Relaxed structures from a DFT study of Br on O's site in Nb2O5 (C2/c)

They can include metastable forms and reference structures, such as a clean host or a free molecule. Learned potentials proposed many of the starting structures, and made any amorphous part.

A periodic cell (BrNb20O49, charge +6, net moment 1 μB), relaxed in DD-RSH-CAM:
70
Lattice="6.3972 -7.3394 0.0298 -7.8231 -2.4465 5.3619 -4.9713 -7.3394 -5.4214" pbc="T T T"
Br -4.847 -8.728 -4.808
O 1.146 -13.858 -4.027
Nb -0.701 -13.345 -4.025
Nb -3.477 -11.207 -3.859
Nb -3.444 -6.155 -3.519
O -1.675 -14.899 -3.394
O -1.762 -10.051 -3.349
O 2.217 -11.789 -2.817
O -4.154 -9.563 -2.68
O -0.735 -12.352 -2.579
O -7.119 -9.983 -2.642
O -0.795 -7.488 -2.595
O 3.212 -9.367 -2.099
O -3.221 -11.845 -2.048
O -3.311 -6.958 -1.949
Nb -4.132 -13.342 -1.396
Nb -7.807 -8.527 -1.424
Nb -1.21 -5.88 -1.373
O -5.976 -12.95 -1.255
Nb -1.307 -10.819 -1.344
O -6.039 -7.904 -1.341
O 0.502 -5.324 -1.348
Nb 2.205 -10.974 -1.212
O 0.443 -10.241 -1.245
Nb -4.332 -8.714 -1.108
O -8.985 -11.891 -0.762
O 4.015 -6.955 -0.767
O -2.373 -9.371 -0.651
O -2.322 -4.434 -0.688
O -2.643 -14.419 -0.65
O 1.536 -7.511 -0.169
O -4.83 -5.103 -0.154
O -4.982 -10.158 -0.111
O -7.931 -14.374 0.048
O -1.512 -11.951 0.04
O -7.945 -9.537 0.024
O 1.264 -2.516 0.005
O -1.365 -6.916 0.116
O -1.313 -2.033 0.069
O -4.043 -12.666 0.648
O -3.929 -7.641 0.637
O -3.79 -2.678 0.615
O -10.496 -9.988 0.682
O 2.464 -5.161 0.683
Nb -1.963 -8.364 1.199
O -6.752 -6.757 1.213
Nb -8.532 -6.057 1.212
O -6.912 -11.71 1.279
Nb -8.697 -10.932 1.308
O -0.257 -9.118 1.319
Nb 1.531 -8.455 1.316
Nb -4.989 -6.181 1.308
O -0.295 -4.227 1.345
Nb -5.175 -11.241 1.361
Nb -2.211 -3.719 1.354
O -3.048 -10.023 1.887
O -9.555 -7.623 2.047
O -3.111 -5.174 2.03
O -5.63 -4.586 2.425
O -5.622 -9.56 2.478
O 0.793 -7.014 2.566
O -8.556 -5.119 2.702
O -2.151 -7.547 2.788
O -4.619 -2.068 3.246
O -4.643 -6.972 3.252
Nb -2.94 -10.744 3.53
Nb -5.484 -3.594 3.85
O -1.051 -10.37 3.946
Nb -5.532 -8.555 3.923
Nb -2.823 -6.109 3.983

A periodic cell (BrNb20O49, charge +5), relaxed in DD-RSH-CAM with forces of up to 0.10 eV/Å left:
70
Lattice="6.3972 -7.3394 0.0298 -7.8231 -2.4465 5.3619 -4.9713 -7.3394 -5.4214" pbc="T T T"
Nb -1.198 -13.432 -4.012
Nb -3.688 -10.865 -3.961
Nb -3.024 -6.183 -3.649
O -1.802 -15.035 -3.283
O -1.723 -10.106 -3.334
O 2.149 -12.115 -2.792
O -4.256 -9.443 -2.816
O -0.735 -12.527 -2.589
O -7.184 -10.047 -2.588
O -0.802 -7.545 -2.567
O -3.266 -11.901 -2.074
O 3.168 -9.543 -2.01
O -3.257 -7.013 -1.982
Nb -1.399 -10.853 -1.454
Nb -4.19 -13.367 -1.378
O 0.379 -10.36 -1.36
Nb -7.911 -8.597 -1.365
O -6.088 -7.928 -1.374
Nb 2.21 -6.125 -1.363
O -6.085 -12.886 -1.336
Nb 2.148 -11.101 -1.323
O 0.46 -5.44 -1.265
Nb -4.366 -8.569 -1.212
Nb -1.28 -6.065 -1.182
O -8.826 -11.94 -0.67
O -2.424 -9.466 -0.691
O -2.426 -4.598 -0.67
O -2.568 -14.39 -0.623
O 4.085 -6.992 -0.584
Br -6.607 -15.767 -0.284
O -4.948 -10.095 -0.147
O -4.922 -5.178 -0.115
O 1.461 -2.674 -0.073
O -5.089 -15.019 0.032
O 1.578 -7.567 -0.031
O -7.716 -14.502 0.129
O -1.449 -11.95 0.057
O -7.885 -9.557 0.114
O -1.465 -2.165 0.134
O -1.393 -7.108 0.204
O -3.959 -7.698 0.636
O -3.981 -12.607 0.659
O -10.356 -10.098 0.653
O 2.37 -5.156 0.748
O -3.966 -2.795 0.662
Nb -8.436 -5.973 1.141
Nb -8.513 -11.036 1.349
Nb -2.175 -8.645 1.33
O -6.744 -6.822 1.26
Nb -4.999 -6.194 1.343
Nb -2.187 -3.579 1.29
O -6.756 -11.677 1.369
Nb -4.959 -11.099 1.351
O -0.372 -9.258 1.357
Nb 1.387 -8.639 1.385
O -0.413 -4.296 1.354
O -3.2 -10.152 2.018
O -3.152 -5.213 2.032
O -9.393 -7.655 2.053
O -5.641 -9.58 2.571
O -5.632 -4.704 2.578
O -2.22 -7.581 2.736
O 0.726 -7.124 2.664
O -8.546 -5.175 2.742
O -4.622 -7.033 3.369
O -4.69 -2.158 3.385
Nb -2.895 -5.889 3.786
Nb -2.928 -11.137 3.937
Nb -5.688 -3.701 4.033
O -7.491 -3.119 3.995

A periodic cell (BrNb20O49, charge +4, net moment 1 μB), relaxed in DD-RSH-CAM with forces of up to 0.21 eV/Å left:
70
Lattice="6.3972 -7.3394 0.0298 -7.8231 -2.4465 5.3619 -4.9713 -7.3394 -5.4214" pbc="T T T"
Nb -1.158 -13.333 -4.092
Nb -3.721 -10.864 -3.954
Nb -3.028 -6.165 -3.688
O -1.784 -15.003 -3.363
O -1.712 -10.079 -3.341
O 2.111 -12.147 -2.767
O -4.253 -9.406 -2.846
O -0.774 -12.505 -2.591
O -7.197 -10.029 -2.594
O -0.753 -7.548 -2.54
O -3.27 -11.849 -2.062
O 3.121 -9.548 -2.024
O -3.229 -6.996 -1.991
Nb -1.424 -10.867 -1.452
Nb -4.184 -13.355 -1.361
O 0.367 -10.363 -1.366
Nb -7.892 -8.547 -1.376
O -6.065 -7.881 -1.391
Nb 2.169 -6.152 -1.399
O -6.053 -12.892 -1.337
Nb 2.104 -11.137 -1.305
O 0.417 -5.439 -1.252
Nb -4.357 -8.546 -1.228
Nb -1.315 -6.074 -1.182
O -8.833 -11.925 -0.714
O -2.424 -9.448 -0.687
O 3.918 -7.045 -0.651
O -2.443 -4.606 -0.666
O -2.482 -14.338 -0.642
Br -6.055 -16.161 -0.479
O -4.96 -10.079 -0.211
O 1.461 -7.611 -0.073
O -4.934 -5.192 -0.111
O 1.45 -2.669 -0.07
O -4.95 -14.771 0.129
O -7.946 -14.459 0.091
O -1.432 -11.923 0.072
O -7.847 -9.528 0.088
O -1.527 -2.198 0.132
O -1.417 -7.107 0.224
O -3.962 -7.704 0.624
O -3.943 -12.548 0.658
O -10.251 -10.109 0.693
O -3.985 -2.804 0.674
O 2.291 -5.193 0.778
Nb -8.398 -5.955 1.189
O -6.736 -11.688 1.319
Nb -4.953 -11.072 1.301
Nb -2.154 -8.666 1.328
O -6.716 -6.779 1.323
Nb -8.495 -11.021 1.372
O -0.375 -9.247 1.415
Nb 1.418 -8.608 1.383
Nb -4.924 -6.202 1.373
O -0.439 -4.284 1.366
Nb -2.265 -3.685 1.369
O -3.232 -10.135 1.984
O -9.399 -7.628 2.043
O -3.201 -5.24 2.057
O -5.701 -9.572 2.512
O -5.651 -4.665 2.555
O 0.742 -7.121 2.687
O -2.253 -7.609 2.766
O -8.549 -5.107 2.751
O -4.691 -7.058 3.35
O -4.688 -2.146 3.416
Nb -3.085 -11.147 3.996
Nb -2.848 -6.13 4.005
Nb -5.512 -3.78 4.048
O -7.513 -3.122 4.031

A periodic cell (BrNb20O49, charge +3), relaxed in DD-RSH-CAM with forces of up to 0.11 eV/Å left:
70
Lattice="6.3972 -7.3394 0.0298 -7.8231 -2.4465 5.3619 -4.9713 -7.3394 -5.4214" pbc="T T T"
Br -5.149 -7.539 -4.533
Nb -1.093 -13.354 -4.139
Nb -3.677 -10.934 -3.964
O -1.782 -15.011 -3.416
O -1.698 -10.091 -3.368
O 2.136 -12.138 -2.802
O -7.171 -10.012 -2.673
O -4.184 -9.542 -2.739
O -0.75 -12.526 -2.639
O -0.705 -7.572 -2.555
O -3.215 -11.905 -2.057
O 3.081 -9.556 -2.056
O -3.17 -7.019 -2.024
Nb -1.461 -10.893 -1.462
O -5.993 -7.867 -1.503
Nb -4.19 -13.439 -1.365
O -6.027 -12.863 -1.351
O 0.358 -10.399 -1.401
Nb -7.825 -8.521 -1.409
Nb 2.117 -6.141 -1.422
Nb 2.077 -11.153 -1.299
Nb -4.235 -8.449 -1.282
O 0.357 -5.468 -1.293
Nb -1.394 -6.133 -1.243
O -2.406 -14.332 -0.682
O -8.85 -11.926 -0.728
O -2.396 -9.449 -0.664
O 3.82 -7.056 -0.723
O -2.484 -4.648 -0.688
O -4.939 -10.023 -0.198
O -4.867 -14.93 -0.107
O 1.415 -7.629 -0.097
O -4.96 -5.191 -0.1
O -1.398 -11.929 0.048
O -7.778 -9.512 0.039
O 1.423 -2.606 -0.009
O -1.614 -2.29 -0.004
O -7.855 -14.528 0.059
O -1.433 -7.113 0.215
O -4.011 -2.825 0.643
O -3.912 -12.531 0.651
O -10.183 -10.045 0.652
O -3.963 -7.678 0.655
O 2.326 -5.19 0.7
O -6.757 -11.69 1.244
Nb -4.992 -11.042 1.234
Nb -8.404 -5.923 1.217
Nb -8.519 -11.008 1.34
O -6.718 -6.744 1.349
O -0.425 -4.287 1.343
Nb -2.249 -3.71 1.327
Nb -2.131 -8.652 1.355
Nb 1.43 -8.615 1.361
Nb -10.895 -8.375 1.388
Nb -4.921 -6.18 1.412
O -0.374 -9.27 1.455
O -3.214 -10.115 1.988
O -9.378 -7.544 2.018
O -3.196 -5.246 2.058
O -5.71 -9.572 2.482
O 0.758 -7.1 2.613
O -5.667 -4.613 2.629
O -8.463 -4.968 2.733
O -2.201 -7.629 2.822
O -4.694 -7.052 3.352
O -4.649 -2.128 3.395
Nb -3.175 -11.116 3.915
Nb -2.799 -6.174 4.015
Nb -5.491 -3.699 4.114
O -7.633 -2.87 4.519

A periodic cell (BrNb20O49, charge +2, net moment 1 μB), relaxed in DD-RSH-CAM with forces of up to 0.10 eV/Å left:
70
Lattice="6.3972 -7.3394 0.0298 -7.8231 -2.4465 5.3619 -4.9713 -7.3394 -5.4214" pbc="T T T"
Br -5.279 -7.428 -4.336
Nb -1.083 -13.348 -4.095
Nb -3.659 -10.93 -3.972
O -1.808 -14.992 -3.389
O -1.7 -10.103 -3.357
O 2.168 -12.087 -2.803
O -7.161 -10 -2.67
O -4.189 -9.558 -2.729
O -0.755 -12.515 -2.598
O -0.716 -7.592 -2.561
O -3.22 -11.91 -2.051
O 3.128 -9.517 -2.046
O -3.167 -7.026 -1.992
Nb -4.211 -13.423 -1.366
O -6.04 -12.858 -1.351
Nb -1.443 -10.9 -1.424
O 0.371 -10.397 -1.384
Nb -7.827 -8.529 -1.394
O -6.01 -7.893 -1.371
Nb 2.116 -6.12 -1.425
Nb 2.142 -11.068 -1.332
Nb -4.235 -8.465 -1.275
Nb -1.413 -6.137 -1.258
O 0.343 -5.474 -1.313
O -2.419 -14.345 -0.687
O -8.847 -11.94 -0.719
O -2.394 -9.448 -0.66
O 3.805 -7.053 -0.728
O -2.479 -4.633 -0.687
O -4.909 -10.038 -0.162
O -4.872 -14.934 -0.124
O 1.415 -7.616 -0.099
O -4.935 -5.171 -0.111
O -7.805 -9.534 0.048
O 1.432 -2.61 -0.015
O -1.588 -2.304 -0.002
O -7.883 -14.503 0.076
O -1.422 -11.94 0.067
O -1.43 -7.1 0.212
O -3.932 -12.552 0.645
O -10.212 -10.069 0.644
O -3.993 -2.803 0.648
O -3.942 -7.682 0.659
O 2.328 -5.184 0.697
Nb -8.433 -5.985 1.227
O -6.748 -11.685 1.275
Nb -4.967 -11.056 1.28
Nb -8.523 -11.029 1.335
O -6.716 -6.744 1.344
O -0.418 -4.288 1.349
Nb -2.238 -3.708 1.329
O -0.37 -9.255 1.41
Nb -2.139 -8.642 1.365
Nb 1.425 -8.6 1.36
Nb -10.961 -8.423 1.355
Nb -4.917 -6.16 1.368
O -3.203 -10.12 2.002
O -9.416 -7.602 1.997
O -3.186 -5.24 2.048
O -5.713 -9.55 2.483
O 0.738 -7.098 2.614
O -5.644 -4.627 2.599
O -8.534 -5.05 2.727
O -2.199 -7.624 2.825
O -4.686 -7.043 3.353
O -4.647 -2.136 3.384
Nb -3.041 -11.033 3.983
O -1.107 -10.346 4.049
Nb -2.832 -6.158 4.031
Nb -5.524 -3.685 4.073

A periodic cell (BrNb20O49, charge +1), relaxed in DD-RSH-CAM with forces of up to 0.26 eV/Å left:
70
Lattice="6.3972 -7.3394 0.0298 -7.8231 -2.4465 5.3619 -4.9713 -7.3394 -5.4214" pbc="T T T"
Nb -1.068 -13.317 -4.087
Br -5.336 -7.364 -4.083
Nb -3.631 -10.918 -3.982
O -1.821 -14.956 -3.371
O -1.723 -10.098 -3.369
O 2.191 -12.039 -2.808
O -7.154 -9.963 -2.692
O -4.19 -9.571 -2.697
O -0.765 -12.48 -2.588
O -0.739 -7.592 -2.601
O -3.223 -11.91 -2.039
O 3.141 -9.491 -2.044
O -3.167 -7.023 -1.969
Nb -4.23 -13.405 -1.377
O -6.05 -12.837 -1.352
Nb -1.438 -10.897 -1.401
O 0.375 -10.386 -1.378
Nb -7.842 -8.528 -1.4
Nb 2.142 -6.117 -1.413
Nb 2.178 -11.006 -1.348
Nb -4.232 -8.462 -1.26
O -6.036 -7.922 -1.267
Nb -1.411 -6.126 -1.292
O 0.359 -5.479 -1.343
O -2.438 -14.349 -0.694
O -8.847 -11.944 -0.71
O -2.405 -9.433 -0.666
O 3.865 -7.027 -0.72
O -2.458 -4.607 -0.7
O -4.907 -14.941 -0.146
O -4.891 -10.043 -0.125
O 1.448 -7.59 -0.107
O -4.914 -5.153 -0.121
O -7.85 -9.548 0.039
O 1.42 -2.597 -0.026
O -1.531 -2.273 -0.014
O -7.88 -14.475 0.091
O -1.437 -11.934 0.073
O -1.423 -7.077 0.186
O -3.94 -12.566 0.637
O -10.269 -10.071 0.605
O -3.978 -2.776 0.637
O -3.924 -7.667 0.673
O 2.326 -5.164 0.683
Nb -8.457 -6.029 1.226
O -6.752 -11.671 1.286
Nb -4.951 -11.065 1.312
Nb -8.533 -11.035 1.293
Nb -11.015 -8.431 1.329
O -6.714 -6.736 1.326
Nb -2.211 -3.683 1.304
O -0.359 -9.217 1.354
Nb -2.148 -8.606 1.367
Nb 1.427 -8.582 1.355
Nb -4.922 -6.113 1.364
O -0.401 -4.274 1.355
O -3.182 -10.115 2.006
O -9.438 -7.633 1.977
O -3.15 -5.215 2.03
O -5.692 -9.543 2.493
O 0.722 -7.082 2.601
O -5.616 -4.653 2.588
O -8.574 -5.11 2.715
O -2.186 -7.611 2.826
O -4.662 -7.036 3.357
O -4.671 -2.123 3.352
O -1.074 -10.396 3.933
Nb -2.9 -10.962 3.982
Nb -2.87 -6.104 4.049
Nb -5.667 -3.616 4.029

A periodic cell (BrNb20O49, net moment 1 μB), relaxed in DD-RSH-CAM with forces of up to 0.24 eV/Å left:
70
Lattice="6.3972 -7.3394 0.0298 -7.8231 -2.4465 5.3619 -4.9713 -7.3394 -5.4214" pbc="T T T"
Nb -0.967 -13.314 -4.067
Nb -3.594 -10.974 -4.025
Br -5.315 -7.415 -4.049
O -1.716 -10.101 -3.381
O -1.874 -15.036 -3.326
O 2.188 -12.038 -2.805
O -7.152 -9.993 -2.685
O -4.17 -9.608 -2.684
O -0.739 -7.59 -2.612
O -0.747 -12.48 -2.529
O -3.219 -11.914 -2.04
O 3.138 -9.491 -2.041
O -3.161 -7.028 -1.974
Nb -4.239 -13.396 -1.379
O -6.043 -12.805 -1.366
Nb -1.43 -10.917 -1.412
O 0.378 -10.372 -1.37
Nb -7.843 -8.518 -1.421
Nb 2.149 -6.097 -1.379
O 0.357 -5.479 -1.358
Nb 2.173 -11 -1.337
Nb -4.222 -8.491 -1.283
O -6.04 -7.941 -1.267
Nb -1.414 -6.133 -1.303
O -2.447 -14.345 -0.687
O -8.862 -11.915 -0.727
O -2.403 -9.434 -0.662
O 3.89 -7.018 -0.708
O -2.454 -4.612 -0.715
O -4.93 -14.934 -0.146
O -4.893 -10.04 -0.113
O 1.457 -7.591 -0.109
O -4.923 -5.162 -0.14
O -7.861 -9.552 0.027
O 1.412 -2.593 -0.036
O -1.534 -2.27 -0.017
O -7.896 -14.396 0.073
O -1.448 -11.918 0.088
O -1.418 -7.079 0.177
O -10.276 -10.062 0.609
O -3.974 -2.792 0.62
O -3.948 -12.559 0.65
O -3.928 -7.666 0.667
O 2.307 -5.147 0.651
Nb -8.465 -6.029 1.223
O -6.755 -11.661 1.287
Nb -4.958 -11.055 1.327
Nb -8.542 -11.027 1.271
Nb -11.032 -8.426 1.327
O -6.723 -6.736 1.31
Nb -4.921 -6.13 1.345
O -0.398 -4.278 1.336
Nb -2.198 -3.686 1.295
O -0.356 -9.205 1.384
Nb -2.123 -8.614 1.362
Nb 1.476 -8.563 1.369
O -3.174 -10.119 2.01
O -9.443 -7.636 1.974
O -3.162 -5.212 1.996
O -5.675 -9.542 2.527
O 0.695 -7.068 2.603
O -5.629 -4.659 2.571
O -8.576 -5.12 2.72
O -2.19 -7.599 2.816
O -4.668 -7.029 3.34
O -4.684 -2.142 3.367
O -1.085 -10.39 3.94
Nb -2.896 -10.952 3.979
Nb -2.87 -6.09 4.024
Nb -5.668 -3.634 4.021

A periodic cell (BrNb20O49, charge +4, atomic moments summing to 0.9 μB), relaxed in r2SCAN with forces of up to 0.21 eV/Å left:
70
Lattice="6.3972 -7.3394 0.0298 -7.8231 -2.4465 5.3619 -4.9713 -7.3394 -5.4214" pbc="T T T"
Nb -1.083 -13.348 -4.071
Nb -3.713 -10.87 -3.996
Nb -3.098 -6.174 -3.7
O -1.743 -15.053 -3.383
O -1.745 -10.116 -3.388
O -4.312 -9.344 -2.958
O 1.992 -12.17 -2.84
O -0.736 -12.524 -2.494
O -7.144 -10.07 -2.502
O -0.723 -7.573 -2.463
O -3.255 -11.792 -2.051
O 3.097 -9.543 -2.028
O -3.214 -6.975 -1.924
Nb -4.188 -13.328 -1.387
O -6.043 -12.734 -1.352
Nb -1.407 -10.859 -1.434
O 0.376 -10.212 -1.365
Nb -7.861 -8.526 -1.366
O -6.062 -7.743 -1.409
Nb 2.151 -6.141 -1.396
Nb 2.069 -11.147 -1.314
Nb -4.358 -8.541 -1.26
O 0.424 -5.308 -1.26
Nb -1.302 -6.065 -1.165
O -2.467 -14.3 -0.666
O -8.834 -11.877 -0.715
O -2.444 -9.405 -0.7
O 3.948 -7.013 -0.651
O -2.46 -4.566 -0.681
Br -6.08 -16.108 -0.472
O -5.018 -10.117 -0.295
O 1.431 -7.63 -0.16
O -5.006 -5.24 -0.179
O 1.401 -2.73 -0.198
O -4.945 -14.696 0.108
O -7.862 -14.418 0.173
O -1.36 -11.878 0.159
O -7.822 -9.506 0.172
O -1.459 -2.164 0.247
O -1.36 -7.087 0.314
O -3.905 -12.57 0.679
O -10.307 -10.152 0.676
O -3.954 -7.755 0.657
O -3.98 -2.845 0.677
O 2.31 -5.227 0.78
Nb -8.39 -5.976 1.221
O -6.752 -11.841 1.318
Nb -4.988 -11.085 1.288
Nb -2.143 -8.697 1.344
O -6.737 -6.946 1.324
Nb -8.486 -11.027 1.372
O -0.362 -9.383 1.413
Nb 1.41 -8.629 1.365
Nb -4.958 -6.243 1.37
O -0.417 -4.433 1.37
Nb -2.224 -3.712 1.389
O -3.233 -10.183 1.996
O -9.4 -7.647 2.041
O -3.208 -5.276 2.039
O -5.743 -9.554 2.436
O -5.709 -4.643 2.45
O 0.706 -7.107 2.606
O -2.211 -7.618 2.833
O -8.5 -5.172 2.862
O -4.681 -7.013 3.387
O -4.696 -2.098 3.415
Nb -3.081 -11.166 4.025
O -1.135 -10.415 4.029
Nb -2.835 -6.085 4.014
Nb -5.552 -3.761 4.006

A periodic cell (BrNb20O49, charge +4, atomic moments summing to 0.9 μB), relaxed in r2SCAN with forces of up to 0.46 eV/Å left:
70
Lattice="6.3972 -7.3394 0.0298 -7.8231 -2.4465 5.3619 -4.9713 -7.3394 -5.4214" pbc="T T T"
Nb -1.075 -13.349 -4.073
Nb -3.718 -10.879 -3.997
Nb -3.092 -6.158 -3.719
O -1.748 -15.052 -3.39
O -1.74 -10.122 -3.389
O -4.299 -9.348 -2.957
O 1.981 -12.19 -2.838
O -0.74 -12.534 -2.492
O -7.14 -10.074 -2.498
O -0.72 -7.581 -2.455
O -3.254 -11.795 -2.05
O 3.093 -9.543 -2.023
O -3.21 -6.968 -1.934
Nb -4.19 -13.335 -1.376
O -6.034 -12.723 -1.355
Nb -1.41 -10.857 -1.44
O 0.372 -10.216 -1.368
Nb -7.866 -8.534 -1.363
O -6.069 -7.742 -1.429
Nb 2.156 -6.144 -1.399
Nb 2.059 -11.161 -1.318
Nb 4.731 -8.735 -1.345
Nb -4.359 -8.516 -1.272
O 0.423 -5.315 -1.255
Nb -1.305 -6.06 -1.165
O -2.458 -14.296 -0.662
O -8.829 -11.88 -0.727
O -2.443 -9.404 -0.692
O 3.936 -7.014 -0.659
O -2.464 -4.555 -0.687
Br -6.127 -16.149 -0.461
O -5.016 -10.106 -0.302
O 1.42 -7.631 -0.159
O -5.015 -5.244 -0.179
O 1.401 -2.733 -0.198
O -4.929 -14.681 0.124
O -7.846 -14.418 0.177
O -1.358 -11.878 0.154
O -7.814 -9.506 0.18
O -1.375 -7.086 0.311
O -1.45 -2.149 0.256
O -3.898 -12.56 0.685
O -10.3 -10.152 0.681
O -3.962 -7.75 0.655
O -3.981 -2.844 0.678
O 2.319 -5.227 0.781
Nb -8.384 -5.973 1.222
O -6.749 -11.842 1.312
Nb -4.996 -11.075 1.278
Nb -2.143 -8.703 1.336
O -6.738 -6.947 1.334
Nb -8.481 -11.032 1.379
O -0.368 -9.384 1.413
Nb 1.409 -8.625 1.366
Nb -4.958 -6.244 1.381
O -0.42 -4.434 1.355
Nb -2.228 -3.702 1.385
O -3.234 -10.179 1.998
O -9.397 -7.643 2.043
O -3.207 -5.27 2.038
O -5.746 -9.549 2.431
O -5.718 -4.632 2.442
O 0.701 -7.114 2.615
O -2.207 -7.612 2.833
O -8.488 -5.164 2.87
O -4.684 -7.006 3.39
O -4.694 -2.094 3.425
O -1.125 -10.407 4.043
Nb -2.817 -6.099 4.007
Nb -5.539 -3.774 4.012
